First-principles data

Measurements on unstrained SnO2 (rutile, P42/mnm) find a refractive index of 2.006. alpha-PbO2-type tin dioxide in Pbcn (+1.2% [001] uniaxial strain) was studied in HSE06, where its photon energy at which the absorption coefficient reaches 10 μm⁻¹ equals 5.094 eV, its optical reflectance for 589 nm light equals 9.822 %, its index of refraction n for 589 nm light equals 1.913, its optical constant k at λ = 589 nm equals 0.000, its index of refraction n for 193 nm light equals 2.147 and its optical constant k at λ = 193 nm equals 0.316. Zn₂Cd₂SSe₃ in P4̄2₁m (constrained to the Mg₂Zn₂SSe₃ lattice) was studied in r2SCAN, where its photon energy at which the absorption coefficient reaches 10 μm⁻¹ equals 3.209 eV, its optical reflectance for 589 nm light equals 22.61 %, its index of refraction n for 589 nm light equals 2.777, its optical constant k at λ = 589 nm equals 0.297, its index of refraction n for 193 nm light equals 2.402 and its optical constant k at λ = 193 nm equals 2.107. ε-iron monosilicide in P2₁3 (biaxially strained by -1.5% in the (110) plane) was studied in HSEsol, where its photon energy at which the absorption coefficient reaches 10 μm⁻¹ equals 1.460 eV, its optical reflectance for 589 nm light equals 45.80 %, its index of refraction n for 589 nm light equals 4.804, its optical constant k at λ = 589 nm equals 1.329, its index of refraction n for 193 nm light equals 3.072 and its optical constant k at λ = 193 nm equals 1.898. Within r²SCAN+D3(BJ), Sn2Zr2S7Se in P3m1 is found to have a photon energy at which the absorption coefficient reaches 10 μm⁻¹ of 1.939 eV, an optical reflectance for 589 nm light of 34.66 %, an index of refraction n for 589 nm light of 3.646, an optical constant k at λ = 589 nm of 0.858, an index of refraction n for 193 nm light of 2.242 and an optical constant k at λ = 193 nm of 2.152. Measurements on unstrained MoSi2 (C11b, I4/mmm) find a refractive index of 4.734 (single crystal, at 590.4 nm, in the basal plane, ellipsometry). Within r2SCAN, C40 molybdenum disilicide (-1.5% [112̄0] uniaxial strain) is found to have a photon energy at which the absorption coefficient reaches 10 μm⁻¹ of 1.362 eV, an optical reflectance for 589 nm light of 55.30 %, an index of refraction n for 589 nm light of 5.587, an optical constant k at λ = 589 nm of 2.570, an index of refraction n for 193 nm light of 2.537 and an optical constant k at λ = 193 nm of 3.649. In experiments on Cd2SeS (alloy, P63mc), the refractive index is 2.35 (film, transmission). Within rSCAN, Cd₂SeS in Pmc2₁ is found to have a photon energy at which the absorption coefficient reaches 10 μm⁻¹ of 3.029 eV, an optical reflectance for 589 nm light of 20.12 %, an index of refraction n for 589 nm light of 2.598, an optical constant k at λ = 589 nm of 0.253, an index of refraction n for 193 nm light of 2.415 and an optical constant k at λ = 193 nm of 1.423. Experimentally, unstrained Cu2ZnGeS4 (phase not stated) has a refractive index of 2.65 (at 886 nm, at photon energy 1.4 eV). Within PBEsol, stannite copper zinc germanium sulfide in I4̄2m (+3% [001] uniaxial strain) is found to have a photon energy at which the absorption coefficient reaches 10 μm⁻¹ of 1.449 eV, an optical reflectance for 589 nm light of 27.33 %, an index of refraction n for 589 nm light of 2.983, an optical constant k at λ = 589 nm of 0.744, an index of refraction n for 193 nm light of 2.441 and an optical constant k at λ = 193 nm of 2.041. AlB4N3P2 in R3m was studied in HSE06, where its photon energy at which the absorption coefficient reaches 10 μm⁻¹ equals 4.983 eV, its optical reflectance for 589 nm light equals 19.36 %, its index of refraction n for 589 nm light equals 2.571, its optical constant k at λ = 589 nm equals 0.000, its index of refraction n for 193 nm light equals 3.376 and its optical constant k at λ = 193 nm equals 0.865. YLuH₂O₂S₂ in Pm (biaxially strained by -1.2% in the (001) plane) was studied in PBEsol, where its photon energy at which the absorption coefficient reaches 10 μm⁻¹ equals 3.501 eV, its optical reflectance for 589 nm light equals 18.91 %, its index of refraction n for 589 nm light equals 2.539, its optical constant k at λ = 589 nm equals 0.000, its index of refraction n for 193 nm light equals 2.189 and its optical constant k at λ = 193 nm equals 1.455. FrNa₂LiCu₂P₂ in C2/m was studied in HSE06, where its photon energy at which the absorption coefficient reaches 10 μm⁻¹ equals 1.980 eV, its optical reflectance for 589 nm light equals 32.89 %, its index of refraction n for 589 nm light equals 3.552, its optical constant k at λ = 589 nm equals 0.671, its index of refraction n for 193 nm light equals 1.336 and its optical constant k at λ = 193 nm equals 1.554. Tl₄CdHgSi₂Se₈ in P4̄2m (constrained to the Tl₄CdHgSi₂Te₈ lattice) was studied in MVS, where its photon energy at which the absorption coefficient reaches 10 μm⁻¹ equals 2.415 eV, its optical reflectance for 589 nm light equals 25.13 %, its index of refraction n for 589 nm light equals 2.999, its index of refraction n for 193 nm light equals 1.691 and its optical constant k at λ = 193 nm equals 1.574. Within vdW-DF-cx, Sr₂CuInO₃S in P4/nmm is found to have a photon energy at which the absorption coefficient reaches 10 μm⁻¹ of 2.753 eV, an optical reflectance for 589 nm light of 19.47 %, an index of refraction n for 589 nm light of 2.569, an optical constant k at λ = 589 nm of 0.148, an index of refraction n for 193 nm light of 2.367 and an optical constant k at λ = 193 nm of 1.747. Experiment gives unstrained TeO2 (P41212) a refractive index of 2.26 (at 633 nm). alpha-tellurium dioxide in P4₁2₁2 (biaxially strained by +1% in the (001) plane) was studied in SCAN+rVV10, where its photon energy at which the absorption coefficient reaches 10 μm⁻¹ equals 3.552 eV, its optical reflectance for 589 nm light equals 18.47 %, its index of refraction n for 589 nm light equals 2.507, its optical constant k at λ = 589 nm equals 0.000, its index of refraction n for 193 nm light equals 1.860 and its optical constant k at λ = 193 nm equals 1.463. Within GW (G0W0 from PBEsol), MgZn₅S₆ in C222 (-2% [001] uniaxial strain) is found to have a photon energy at which the absorption coefficient reaches 10 μm⁻¹ of 4.769 eV, an optical reflectance for 589 nm light of 15.74 %, an index of refraction n for 589 nm light of 2.316, an optical constant k at λ = 589 nm of 0.000, an index of refraction n for 193 nm light of 3.285 and an optical constant k at λ = 193 nm of 0.886. FeO₄ in C2/c (P = 1.5 GPa) was studied in HLE17, where its photon energy at which the absorption coefficient reaches 10 μm⁻¹ equals 1.204 eV, its optical reflectance for 589 nm light equals 15.33 %, its index of refraction n for 589 nm light equals 1.442, its optical constant k at λ = 589 nm equals 0.921, its index of refraction n for 193 nm light equals 0.219 and its optical constant k at λ = 193 nm equals 1.763. LaLu₂TaO₇ in Cmcm (biaxially strained by +0.75% in the (001) plane) was studied in HSE06, where its photon energy at which the absorption coefficient reaches 10 μm⁻¹ equals 5.859 eV, its optical reflectance for 589 nm light equals 11.80 %, its index of refraction n for 589 nm light equals 2.047, its optical constant k at λ = 589 nm equals 0.000, its index of refraction n for 193 nm light equals 2.782 and its optical constant k at λ = 193 nm equals 0.611. Within r2SCAN, SrAsH in R3m (biaxially strained by -1.5% in the (0001) plane) is found to have a photon energy at which the absorption coefficient reaches 10 μm⁻¹ of 2.169 eV, an optical reflectance for 589 nm light of 28.17 %, an index of refraction n for 589 nm light of 3.210, an optical constant k at λ = 589 nm of 0.391, an index of refraction n for 193 nm light of 2.042 and an optical constant k at λ = 193 nm of 1.917. Within mBJ, Cu₂SO₃ in P2₁/c (biaxially strained by +1.6% in the (010) plane) is found to have a photon energy at which the absorption coefficient reaches 10 μm⁻¹ of 2.856 eV, an optical reflectance for 589 nm light of 15.02 %, an index of refraction n for 589 nm light of 2.265, an optical constant k at λ = 589 nm of 0.003, an index of refraction n for 193 nm light of 1.517 and an optical constant k at λ = 193 nm of 0.376. K2NaYCl6 in R-3 (-1.5% biaxial strain in the (0001) plane) was studied in r2SCAN, where its photon energy at which the absorption coefficient reaches 10 μm⁻¹ equals 6.041 eV, its optical reflectance for 589 nm light equals 6.589 %, its index of refraction n for 589 nm light equals 1.691, its optical constant k at λ = 589 nm equals 0.000, its index of refraction n for 193 nm light equals 2.153 and its optical constant k at λ = 193 nm equals 0.963. Cs₂SnCl₄I₂ in I4/mmm was studied in GW (G0W0 from r²SCAN), where its photon energy at which the absorption coefficient reaches 10 μm⁻¹ equals 4.681 eV, its optical reflectance for 589 nm light equals 7.920 %, its index of refraction n for 589 nm light equals 1.783, its optical constant k at λ = 589 nm equals 0.000, its index of refraction n for 193 nm light equals 1.958 and its optical constant k at λ = 193 nm equals 0.052. Zr₂SiGeO₈ in I4̄m2 was studied in TPSS, where its photon energy at which the absorption coefficient reaches 10 μm⁻¹ equals 5.057 eV, its optical reflectance for 589 nm light equals 12.90 %, its index of refraction n for 589 nm light equals 2.121, its optical constant k at λ = 589 nm equals 0.000, its index of refraction n for 193 nm light equals 2.393 and its optical constant k at λ = 193 nm equals 0.994. RbCO in I4/mmm was studied in PBEsol, where its photon energy at which the absorption coefficient reaches 10 μm⁻¹ equals 4.364 eV, its optical reflectance for 589 nm light equals 9.543 %, its index of refraction n for 589 nm light equals 1.894, its optical constant k at λ = 589 nm equals 0.000, its index of refraction n for 193 nm light equals 1.873 and its optical constant k at λ = 193 nm equals 1.173. Within revPBE0, Y₂SiCrO₈ in I4̄ (P = 6 GPa) is found to have a photon energy at which the absorption coefficient reaches 10 μm⁻¹ of 2.974 eV, an optical reflectance for 589 nm light of 15.65 %, an index of refraction n for 589 nm light of 2.309, an optical constant k at λ = 589 nm of 0.000, an index of refraction n for 193 nm light of 1.729 and an optical constant k at λ = 193 nm of 0.644. K₅H₄F in R3̄m was studied in PBEsol, where its photon energy at which the absorption coefficient reaches 10 μm⁻¹ equals 3.547 eV, its optical reflectance for 589 nm light equals 7.448 %, its index of refraction n for 589 nm light equals 1.751, its optical constant k at λ = 589 nm equals 0.000, its index of refraction n for 193 nm light equals 1.201 and its optical constant k at λ = 193 nm equals 0.605. B6NP5 in Pmm2 (-3% biaxial strain in the (001) plane) was studied in TASK, where its photon energy at which the absorption coefficient reaches 10 μm⁻¹ equals 3.803 eV, its optical reflectance for 589 nm light equals 25.34 %, its index of refraction n for 589 nm light equals 3.027, its optical constant k at λ = 589 nm equals 0.012, its index of refraction n for 193 nm light equals 4.323 and its optical constant k at λ = 193 nm equals 1.720. LuSiNO₂ in Imma was studied in B1WC, where its photon energy at which the absorption coefficient reaches 10 μm⁻¹ equals 5.960 eV, its optical reflectance for 589 nm light equals 14.02 %, its index of refraction n for 589 nm light equals 2.197, its optical constant k at λ = 589 nm equals 0.000, its index of refraction n for 193 nm light equals 2.916 and its optical constant k at λ = 193 nm equals 0.394. Within PBEsol, Y2TaNbO8 in P2 is found to have a photon energy at which the absorption coefficient reaches 10 μm⁻¹ of 4.281 eV, an optical reflectance for 589 nm light of 16.59 %, an index of refraction n for 589 nm light of 2.374, an optical constant k at λ = 589 nm of 0.000 and an index of refraction n for 193 nm light of 2.486. triclinic strontium magnesium molybdate was studied in HSE06, where its photon energy at which the absorption coefficient reaches 10 μm⁻¹ equals 4.137 eV, its optical reflectance for 589 nm light equals 14.27 %, its index of refraction n for 589 nm light equals 2.214, its optical constant k at λ = 589 nm equals 0.000, its index of refraction n for 193 nm light equals 1.487 and its optical constant k at λ = 193 nm equals 0.867. Y₂Ga₄ScAlN₈ in Amm2 was studied in revTPSS, where its photon energy at which the absorption coefficient reaches 10 μm⁻¹ equals 3.080 eV, its optical reflectance for 589 nm light equals 24.12 %, its index of refraction n for 589 nm light equals 2.928, its optical constant k at λ = 589 nm equals 0.087, its index of refraction n for 193 nm light equals 2.041 and its optical constant k at λ = 193 nm equals 1.934. Within HSE06, NaCuSe in Cmme (biaxially strained by -2% in the (001) plane) is found to have a photon energy at which the absorption coefficient reaches 10 μm⁻¹ of 4.033 eV, an optical reflectance for 589 nm light of 15.18 %, an index of refraction n for 589 nm light of 2.277, an optical constant k at λ = 589 nm of 0.000, an index of refraction n for 193 nm light of 1.966 and an optical constant k at λ = 193 nm of 1.492. Within PBEsol, BaSc₂Te₄O₁₂ in P1̄ (-2.4% [100] uniaxial strain) is found to have a photon energy at which the absorption coefficient reaches 10 μm⁻¹ of 3.702 eV, an optical reflectance for 589 nm light of 14.75 %, an index of refraction n for 589 nm light of 2.247, an optical constant k at λ = 589 nm of 0.000, an index of refraction n for 193 nm light of 1.972 and an optical constant k at λ = 193 nm of 1.384. Ca2TiSe4 in Cmmm was studied in r2SCAN, where its photon energy at which the absorption coefficient reaches 10 μm⁻¹ equals 1.563 eV, its optical reflectance for 589 nm light equals 26.96 %, its index of refraction n for 589 nm light equals 2.812, its optical constant k at λ = 589 nm equals 0.932, its index of refraction n for 193 nm light equals 1.793 and its optical constant k at λ = 193 nm equals 1.432.